chalcopyrite FeAgSe2 by DFT-PBEsol => volume 23 Å3/atom
Mo4V in No. 166 by RPA@r2SCAN => enthalpy of formation -0.1 eV per atom
YCaSb in No. 129 by DFT-PBEsol (remark: doubtful) => intrinsic resistivity at 300 K 139 μΩ·cm
TiPtGe in P-6m2 by DFT (LDA) (remark: doubtful: it includes the strain energy of another functional's geometry) => enthalpy of formation -0.8 eV per atom
CdBa2H6 in No. 225 by GW (G0W0@r2SCAN) => calculated energy gap 3.1 eV
ordered Cd0.25Hg0.25Zn0.5S in No. 8, at 4 GPa by DFT-PBEsol => volume 21 Å3/atom
SnHgCu2Se3Te in No. 8, -1% biaxial strain in the (010) plane by rVV10 => DOS near E_F (about ±0.2 eV) 0.092 states/eV per atom
Mg6Cu2Pd in P-3m1 by DFT-r2SCAN => phonon contribution to the basal-plane electrical resistivity at 300 K 5.415 μΩ·cm, ρ_ph(300 K) along c 6.638 μΩ·cm, electron-phonon mass enhancement parameter λ 0.264, electron mean free path at 300 K 18.75 nm
SrAg2GeCl6 in No. 146 by r2SCAN+rVV10+SOC => enthalpy of formation -1.4 eV per atom
Ga2In2BN5 in No. 119 by GFN1-xTB (tight binding) => lowest optical-branch frequency at the BZ center (negative for an imaginary mode) -38.68 cm⁻¹
Cu2SiSe3 in No. 36 by DFT-PBEsol => lowest optical-branch frequency at the BZ center (negative for an imaginary mode) 47.57 cm⁻¹
ordered HfGeSe0.75S0.25 in No. 107 by PET-OMat-S (machine-learned potential) => bulk elastic modulus 111 GPa
ordered In0.4Ga0.2Al0.4As in No. 44 by DFT-r2SCAN => enthalpy of formation -0.5 eV per atom
digallium trisulfide in No. 109 by DFT (LDA) => volume 23 Å3/atom; vs experimental value: Ga2S3 (Cc): volume = 21.34 Å³/atom (294 K, diffraction)
PdFeP in No. 129 by DFT-HSE06 (remark: doubtful) => lowest optical-branch frequency at the BZ center (negative for an imaginary mode) 64.92 cm⁻¹
AuRbCsI in No. 216 by DFT-PBEsol => hole effective mass (harmonic mean over directions) 0.886 mₑ, modulus of rigidity (Hill average) 7.02 GPa, Hill-averaged Young's modulus 18.02 GPa, elastic tensor component C11 25.04 GPa, elastic tensor component C12 8.24 GPa
AgYS2 in No. 10 by DFT-r2SCAN => static relative permittivity 16
AuBaSeF in No. 129 by PET-MAD-S 1.6 (machine-learned potential) (remark: without LO-TO splitting) => highest optical phonon frequency at Γ 253 cm⁻¹
BAl3N2P2 in No. 156 by DFT-PBEsol => volume 14 Å3/atom
Nb5Al3 in Cmmm, on the lattice of Nb5In3 by DFT-r2SCAN => calculated energy gap 0.0 eV
fcc elemental lithium by DFT-PBEsol => unit cell dimension a 4.315 Å, D_calc 0.574 g/cm3, average distance from each atom to its closest neighbor 3.051 Å, Li–neighbour distance averaged over the 12 closest atoms 3.051 Å; vs experimental value: a = 4.379 Å (β, fcc), density = 0.5445 g/cm³ (ccp, 78 K)
SnNiGe in No. 216 by DFT (LDA) => E_mix (ref. NiSn2 and NiGe2, both Fm-3m) 40.27 meV per atom
SrBi2ZrO6 in R3 by HSE12s => calculated E_g (direct) 4.392 eV
Y2AsPSe8 in No. 5 by HSE06+D3(BJ) => calculated E_g (direct) 1.742 eV, hole effective mass (harmonic mean over directions) 1.145 mₑ